DFT results

tetragonal Ni2PdCo (P4/mmm) by PET-OMat-S (machine-learned potential) -> c44 115.6 GPa, ν_H 0.287, longitudinal wave velocity of the polycrystalline aggregate 5.386 km/s, shear sound speed (polycrystalline) 2.945 km/s, elastic Debye temperature θ_D 426.5 K
trigonal Ag2PtPd3S6 (P-3m1) by r2SCAN+SOC -> volume 19 Å^3/atom
tetragonal Pt2Nb (I4/mmm) by r2SCAN+SOC -> E_f -0.7 eV atom⁻¹
Ba2SnPbO6 (C2/m), -2% uniaxial strain along [100] by DFT-PBEsol -> lowest zone-centre optic mode frequency (negative when imaginary) 50.26 cm⁻¹
Sr2ZnSbBi (Cmc21) by DFT-PBEsol (remark: doubtful: a reported test of magnetic order or of stability may not show what is said of it) -> highest Γ-point phonon frequency of the simulation cell 161.8 cm⁻¹
cubic BPO4 (F-43m) by MS0 -> E_f -2.4 eV atom⁻¹
tetragonal AgCu2Pd (P4/mmm) by DFT-r2SCAN -> ρ_calc 10.26 g/cm3, mean nearest-neighbour distance 2.641 Å, lattice parameter a 4.003 Å, cell length c 3.447 Å, average nearest-neighbor distance at the 12-coordinate Ag site 2.705 Å
CaNiSi2 (R-3m) by DFT-HSE06 -> calculated energy band gap 0.0 eV
tetragonal Zn3CdS4 (P-4m2) by DFT-PBEsol -> lowest zone-centre optic mode frequency (negative when imaginary) 55.33 cm⁻¹, average high-frequency dielectric constant 6.200, isotropically averaged refractive index n(λ → ∞) 2.490, refractive index difference n_e − n_o 0.014
orthorhombic AgLi3Ba4As4 (Imm2) by DFT-HSE06 -> calculated energy band gap 1.3 eV
CaYAu2Li2 (Cm) by OFR2 -> near-Fermi-level density of states (DOS, window half-width ≈ 0.4 eV) 0.606 states/eV per atom, formation energy referenced to the Imm2 phases of CaAuLi and YAuLi -6.135 meV per atom
trigonal Rh2BaO6 (P-31m), using the CaRh2O6 cell parameters by DFT-HSE06 (remark: without LO-TO splitting) -> highest phonon wavenumber at q = 0 (without LO–TO splitting) 750 cm⁻¹
tetragonal CoV2 (I4/mcm), using the Ta2Co cell parameters by PET-OMat-S (machine-learned potential) -> lowest zone-centre optic mode frequency (negative when imaginary) -28.40 cm⁻¹
Ag5Sn (R32), +1.2% biaxial strain in the (10-10) plane by DFT-r2SCAN (remark: without LO-TO splitting) -> highest phonon wavenumber at q = 0 (without LO–TO splitting) 148 cm⁻¹
orthorhombic AlCuTa (Imma) by DFT-HSE06 -> near-Fermi-level density of states (DOS, window half-width ≈ 0.2 eV) 0.393 states/eV per atom
hexagonal MgCN2 (P6_3/mmc), -1.2% strain applied along the [1-100] axis by DFT-r2SCAN -> volume 11 Å^3/atom
tetragonal In2B3N5 (I-4m2) by DFT-HSE06 -> calculated energy band gap 1.8 eV
TiIrCoGe (I-4m2), +2% uniaxial strain along [001] by DFT-r2SCAN -> lattice parameter a 3.849 Å, cell length c 7.231 Å, ρ_calc 11.52 g/cm3, mean nearest-neighbour distance 2.640 Å, shortest center-to-vertex distance in the Ti coordination polyhedron 2.640 Å, maximum first-shell Ti–neighbour separation r_max 2.722 Å
tetragonal CuRhIr2 (P4mm) by DFT-r2SCAN -> calculated energy band gap 0.0 eV
trigonal Zr4HfS3Se7 (P3m1), uniaxial [11-20] strain of +3%, laterally clamped by HSE06+D3(BJ) -> calculated E_g^dir 1.508 eV
MoW2Ru9 (P-3m1) by PET-MAD-S 1.6 (machine-learned potential) -> lowest zone-centre optic mode frequency (negative when imaginary) 71.90 cm⁻¹
orthorhombic TaW3 (Ama2) by DFT-PBEsol -> bulk modulus B 288 GPa
orthorhombic Au2PtCuLa2Ge4 (C222) by DFT-PBEsol -> volume 19 Å^3/atom
TiNiCuAl (F-43m), +1% biaxial strain in the (001) plane by optB86b-vdW -> calculated energy band gap 0.0 eV
rhombohedral TaScCa2O6 (R-3) by DFT-r2SCAN -> lowest zone-centre optic mode frequency (negative when imaginary) -86.88 cm⁻¹, average high-frequency dielectric constant 4.285, isotropically averaged refractive index n(λ → ∞) 2.070, refractive index difference n_e − n_o -0.021
cubic AlPtSi (F-43m) by DFT-HSE06 -> near-Fermi-level density of states (DOS, window half-width ≈ 0.2 eV) 0.281 states/eV per atom, average Fermi velocity 10.68 10⁵ m/s, arithmetic mean of the Voigt and Reuss shear moduli 42.28 GPa, isotropic Young's modulus in the Voigt–Reuss–Hill (VRH) scheme 116.9 GPa, c11 200.8 GPa, c12 147.3 GPa
Y2RuCoZn (Imm2) by PET-OMat-S (machine-learned potential) -> bulk modulus B 90 GPa
rutile SnO2 (P42/mnm) by r2SCAN+D3(BJ)-ATM -> volume 12 Å^3/atom; vs experimental value: volume 11.92 Å³/atom (diffraction)
monoclinic PtSeBr2 (P2_1/m), using the PtTeBr2 cell parameters by DFT (LDA) -> calculated E_g^dir 1.346 eV
trigonal AlAgS2 (P3m1) by DFT-r2SCAN -> E_f -0.9 eV atom⁻¹
GaNbO4 (F-43m), +1.5% uniaxial strain along [110], other dimensions held by N12 -> lowest zone-centre optic mode frequency (negative when imaginary) 76.71 cm⁻¹, average high-frequency dielectric constant 2.365, isotropically averaged refractive index n(λ → ∞) 1.538
tetragonal Hf2CB (P4/nmm) by DFT-HSE06 -> calculated energy band gap 0.0 eV